We ran GGA-PBEsol on Ag2SiTe3 (Cm) (+2.25% shear, axes [100] and [010]) and found that its DOS near EF (about ±0.4 eV) is 0.395 states/eV per atom, its E(ε) − E(0) is 0.035 meV/atom and its τ_shear is 0.031 GPa. We ran GGA-PBEsol on TaNb2Ni2Al7 (Cm) (-1.5% uniaxial strain along [010]) and found that its cell volume per atom is 14.8 Å³/atom. We ran SCAN on W2MoSe6 (P-6m2) (+1.5% biaxial strain in the (0001) plane, other dimensions held) and found that its reciprocal of the direction-averaged inverse hole effective mass is 0.911 m_0. When CaNiSi3 (Cmmm) is calculated with TM, the DOS near EF (about ±0.2 eV) is 0.316 states/eV per atom. When CsRbAgP (P21/m) is calculated with rSCAN (remark: doubtful), the CBM effective mass is 0.46 m_0. When KBiF6 (R-3) is calculated with GGA-PBEsol, the stiffness matrix element C33 is 24.35 GPa, the stiffness matrix element C44 is 5.53 GPa, the Poisson's ratio (Hill) is 0.288, the isotropic aggregate VP is 2.183 km/s, the polycrystalline transverse sound velocity is 1.190 km/s and the Debye characteristic temperature from elastic data is 156.1 K. We ran r2SCAN+D3(BJ) on SnGeSSe3 (P2_1/m) ((100) biaxial strain, ε = +4.5%) and found that its E(ε) − E(0) is 40.00 meV/atom and its mean biaxial stress (tension positive) is 5.559 GPa. When Hg3Mn3Se2Te4 (P3m1) is calculated with HSE, the DOS near EF (about ±0.4 eV) is 0.028 states/eV per atom, the electron spin polarization in an energy window around EF is 68.47 % and the maximum atom-resolved spin moment is 4.526 μB. When Hg2Cd6S7Se (P3m1) is calculated with Stillinger-Weber (force field), the cell volume per atom is 25.3 Å³/atom. We ran HSE on AuAgS4 (P2/c) ((001) biaxial strain, ε = +3%) and found that its cell volume per atom is 22.3 Å³/atom. We ran rev-vdW-DF2 on PtMoS4 (C2/m) and found that its formation energy is -0.47 eV atom⁻¹. We ran HSE12s on AuIn2SnBi (P3m1) and found that its DOS near EF (about ±0.2 eV) is 0.404 states/eV per atom. We ran r2SCAN+D3(BJ) on C5Cl3BrOS (P2_1/c) and found that its CBM effective mass is 4.16 m_0. We ran PET-OMAD-S (machine-learned potential) on chalcopyrite CdGeP2 (I-42d) and found that its cell volume per atom is 22.1 Å³/atom. When it is measured, the volume is 22.15 Å³/atom (diffraction). When MnPd5 (Amm2) (+0.75% axial strain in the [100] direction) is calculated with GGA-PBEsol, the total magnetic moment per atom is 0.00 Bohr magnetons per atom. We ran GGA-PBEsol on IrRh6In (P4/mmm) (+3% uniaxial strain along [001]) (remark: doubtful: two programs disagree under PBEsol) and found that its k at 589 nm is 5.476.